DFT results

MoSi2-type Al2Os, (001) surface plane, 12.4 Å thin film
functional: HSE06 hybrid DFT
calculated VBM–CBM gap: 0.00 eV

GaZn5Ca6 (Cmmm), (010) surface plane, 22.9 Å thin film
functional: HISS
calculated VBM–CBM gap: 0.00 eV

Ti2Mg2BaO7 (Cmm2)
functional: r2SCAN meta-GGA
calculated VBM–CBM gap: 1.17 eV

ilmenite-type SnMgO3
functional: CAM-B3LYP
calculated VBM–CBM gap: 7.75 eV
expt.: SnMgO3 (phase not stated): optical gap 3.38 eV (film, direct allowed, spray-deposited from 1:1 Mg:Sn solution, annealed at 500 C, Tauc plot)

Sn2CuSr (Cmcm), (001) surface plane, 4.5 Å thin film
functional: r2SCAN meta-GGA
calculated VBM–CBM gap: 0.00 eV

Al2GaN3 (C2/m)
functional: r2SCAN meta-GGA
calculated VBM–CBM gap: 3.54 eV
expt.: Al2GaN3 (alloy, P63mc): band gap 4.87 eV (film, optical transmittance and reflectance)

InPd7Ge2 (I4/mmm), (100) surface plane, 8.0 Å thin film
functional: HSE06 hybrid DFT
calculated VBM–CBM gap: 0.00 eV

SrRbCl3 (Pnma), (001) surface plane, 11.4 Å thin film
functional: HSE06 hybrid DFT
calculated VBM–CBM gap: 5.88 eV

MgZrNi2 (Fm-3m)
functional: HSE06 hybrid DFT
calculated VBM–CBM gap: 0.00 eV

AlCuAg (P21/m), (010) surface plane, 4.4 Å thin film
functional: vdW-DF-C09
calculated VBM–CBM gap: 0.00 eV

LaGa2Al4 (Cmmm), (100) surface, 4.2 Å film
functional: HSE06 hybrid DFT
calculated VBM–CBM gap: 0.00 eV

SrVO3 (P21/m), (010) surface, 7.9 Å film
functional: HSE06 hybrid DFT
calculated VBM–CBM gap: 3.04 eV